First-principles data

- Cd3Se2Te [P3m1], +1.5% biaxial strain in the (0001) plane: bond-order (force field) (remark: without LO-TO splitting) top zone-centre optical mode 214 cm^-1
- AgLiTe [Pnma]: PBEsol (remark: doubtful) average electronic part of the relative permittivity 11.57, directionally averaged long-wavelength refractive index 3.401
- double perovskite Sr2AlTaO6 [Fm-3m], at 2.5 GPa: DD-PBE0 calculated energy band gap 5.77 eV
- scheelite-type ScVO4: LDA V/N 9.9 Å^3/atom; vs experiment: ScVO4 (I41/amd): volume = 11.72 Å³/atom (diffraction)
- Ta3AsP2 [Fdd2]: PBEsol enthalpy of formation -0.88 eV/atom
- MnNiCu2 [I4/mmm]: PBEsol+SOC net magnetization 1.04 μ_B/atom
- zincblende BeS [F-43m]: HISS calculated energy band gap 4.58 eV; vs experiment: band gap = 5.5 eV
- Ba2HfO4 [Pbam]: r2SCAN+rVV10 conduction-band effective mass 0.57 m₀
- CaYAsS [R3m]: PET-OMAD-S (machine-learned potential) compression modulus 66 GPa
- ordered In0.4Al0.6P0.8Sb0.2 [R3m]: r²SCAN (remark: without LO-TO splitting) top zone-centre optical mode 447 cm^-1
- RuPtO4 [Cmmm], pressure: 4 GPa: r²SCAN a 6.345 Å, unit-cell edge length b 6.354 Å, unit-cell parameter c 3.125 Å, calculated density 9.493 g/cm3, mean NN distance 1.952 Å, shortest Ru–neighbor distance in the first coordination shell 1.932 Å
- TiV2TaC4 [R3m]: PBEsol+DMFT max. long-lived d moment (PM state) 0.157 μ_B, max. d-shell μ_inst 1.745 μ_B, quasiparticle mass renormalization 1.157
- MoAl7 [P2/m]: LDA V/N 15.4 Å^3/atom
- Cu2ZnCl4 [P-42m]: GFN1-xTB (tight binding) compression modulus 25 GPa
- SrAlGaPo4 [I222]: PBEsol wavenumber of the lowest-lying optical phonon at the Brillouin zone centre (negative if imaginary) 24.65 cm^-1
- ordered Hg0.125Cd0.125Zn0.75Se [P-42m]: HSE12s calculated smallest direct gap 1.989 eV